## O6 Ra2 Ta1 Ti1 [Fm-3m]
DFT (r2SCAN) results
magnetic moment per atom: 0.1 μB per atom

## Mg1 Pt2 Ra1 [I4/mcm]
hybrid DFT (HSE06) results
theoretical band gap: 0.0 eV

## sodium antimonite [C2/c]
hybrid DFT (HSE06) results
theoretical E_g (direct): 2.72 eV
density: 4.47 g/cm3
E_compound − E_competing phases: 19 meV per atom

## Li5 O6 Re1 [C2/m]
DFT-PBE results
density: 4.95 g/cm3
E_compound − E_competing phases: -95 meV per atom
cohesive energy: 4.87 eV/atom

## Al2 Ba1 S6 Si1 [Cc]
r2SCAN+rVV10 results
magnetic moment per atom: 0.0 μB per atom

## Ba2 Ge1 Hf1 O6 [Fm-3m]
DFT (r2SCAN) results
density: 7.88 g/cm3
E_compound − E_competing phases: 44 meV per atom
cohesive energy: 6.17 eV/atom

## NaBF4 [I-4]
DFT (r2SCAN) results
density: 1.39 g/cm3
E_compound − E_competing phases: 65 meV per atom
cohesive energy: 4.91 eV/atom
measured: NaBF4 (ferruccite, Cmcm): density = 2.5 g/cm³

## Ni3Rh4Cu [P-4m2]
DFT-PBE results
density: 10.67 g/cm3
E_compound − E_competing phases: 36 meV per atom
cohesive energy: 5.05 eV/atom
density of states at the Fermi level: 1.66 per eV per atom

## lithium manganese oxide [R3m]
DFT-PBE results
E_form: -1.8 eV/atom
measured: LiMn2O4 (Fd-3m): formation enthalpy = -1381 kJ/mol (298 K)

## Co1 Na3 O4 [I-42m]
DFT-PBE results
density: 2.64 g/cm3
E_compound − E_competing phases: 20 meV per atom
cohesive energy: 3.82 eV/atom

## Mo1 Si1 [Pnma], no spin
DFT (r2SCAN) results
atomic volume: 14 Å³ per atom

## Gd1 Ni3 Sn4 Ti3 [R3m]
DFT (r2SCAN) results
G-modulus: 52 GPa
elastic modulus: 134 GPa

## lanthanum monoxide [R-3m]
DFT-PBE results
E_form: -2.7 eV/atom

## copper(II) perrhenate [C2/m]
r2SCAN+rVV10 results
density: 5.84 g/cm3
E_compound − E_competing phases: -52 meV per atom
cohesive energy: 5.45 eV/atom

## Ir1 Zn1 [P63/mmc]
DFT (r2SCAN) results
atomic volume: 14 Å³ per atom

## BaMn4As3 [P4/mmm]
DFT (r2SCAN) results
maximum on-site magnetic moment: 3.85 Bohr magnetons
saturation magnetic polarisation J_s: 0.00 T
magnitude of the spin polarisation of the Fermi-level density of states: 0.0 %
FM stabilisation energy against the most favourable competing order: -303.4 meV per magnetic atom

## K2 O3 Pb2 [I213]
hybrid DFT (HSE06) results
theoretical band gap: 2.4 eV

## Cs2 Pb1 Sn1 [C2]
r2SCAN+rVV10 results
E_form: -0.4 eV/atom

## NaCuS [P4/nmm]
Slack's formula on r2SCAN+rVV10's elastic constants results
lattice thermal conductivity estimated with the Slack equation at room temperature: 5.5 W/m·K

## Au2 Br7 Rb1 [C2]
r2SCAN+rVV10 results
atomic volume: 33 Å³ per atom

## Cr9 Pd1 Rb2 S16 [P-1]
DFT (r2SCAN) results
stabilization energy of the lowest collinear or noncollinear state relative to the ferromagnet: 20 meV per magnetic atom

## Ga4 S1 Se3 [P3m1]
DFT (r2SCAN) results
E_form: -0.7 eV/atom

## K3CoO2 [P42/mnm]
DFT (r2SCAN) results
atomic volume: 21 Å³ per atom

## Br2 Mg2 Se1 [R-3m]
HSE06+D3 results
magnetic moment per atom: 0.0 μB per atom

## Br6 Hg2 Te1 [P1]
r2SCAN+rVV10 results
E_form: -0.4 eV/atom

## Au2 Li1 Na1 P2 [P-3m1]
DFT-PBE results
E_form: -0.3 eV/atom

## N1 O2 Ta1 Zn1 [Cc]
hybrid DFT (HSE06) results
E_form: -1.8 eV/atom

## Pa2OsAs [R-3m]
DFT-PBEsol results
isochoric thermal pressure coefficient γ_V at room temperature calculated with PBEsol: 2.56 MPa/K

## NaNi2S2 [Amm2]
r2SCAN+rVV10 results
atomic volume: 17 Å³ per atom

## B2 Os1 Sc1 [Pnma]
DFT-PBE results
magnetic moment per atom: 0.0 μB per atom

## Cr2 O4 Pd1 [I41/amd]
r2SCAN+U results
theoretical band gap: 0.0 eV

## I2 Te1 Th2 [R-3m]
r2SCAN+rVV10 results
E_form: -1.2 eV/atom